Simulation summary

HSE06 hybrid DFT gives Ge1 Pb3 Se4 [I4/mmm] (constrained to the Pb₃SnSe₄ lattice) a calculated Eg of 0.7 eV.

DFT-LDA gives Cd1 F8 H4 Zn1 [F222] (remark: doubtful: it includes the strain energy of another functional's geometry) an E_form of -2.3 eV atom⁻¹.

DFT-LDA predicts that copper cadmium tin selenide [Pmm2] has a calculated Eg of 0.0 eV. Experimentally, Cu2CdSnSe4 (I-42m) has a band gap of 0.89 eV.

AM05 gives PtAgRu6 [P2/m] (on the lattice of CoAgRu6) a density of states N(E) averaged over approximately EF ± 0.2 eV of 0.881 states/eV per atom.

HSE06 hybrid DFT predicts that C4 Hf2 Nb1 Sc1 [P2/m] has a density of states N(E) averaged over approximately EF ± 0.2 eV of 0.105 states/eV per atom.

DFT (PBEsol) gives Fe5 Pt4 [I4/mmm] (non-spin-polarized) an a-axis lattice constant of 7.749 Å, a unit-cell edge length c of 3.671 Å, a volumetric mass density of 15.96 g/cm3 and an average distance from each atom to its closest neighbor of 2.433 Å.

r2SCAN meta-GGA predicts that Bi1 Li3 O4 [I4/mmm] has a mean atomic volume of 10 A^3/atom.

HSE06+D3 predicts that C₄H₈N₂O₄ [C2/m] (pressure: 8 GPa) has a calculated lowest direct bandgap of 4.607 eV.

TM predicts that Rh1 Sr2 Zn1 [R3m] (remark: doubtful: it includes the strain energy of another functional's geometry) has an E_form of -0.2 eV atom⁻¹.

HSE06 hybrid DFT predicts that Cr2 Mo4 Ta3 [P3̄m1] has a mean atomic volume of 15 A^3/atom.

r2SCAN meta-GGA gives Co1 Ni1 Sn8 [C222] a volumetric mass density of 7.792 g/cm3, an average distance from each atom to its closest neighbor of 2.683 Å, an a-axis lattice constant of 6.255 Å, a lattice parameter b of 11.86 Å, a unit-cell edge length c of 6.135 Å and a mean distance between the cobalt site and the 8 closest atoms of 2.682 Å.

HSE06 hybrid DFT gives Pt2 Sn1 Zr1 [P4₂/mmc] a density of states N(E) averaged over approximately EF ± 0.4 eV of 0.424 states/eV per atom.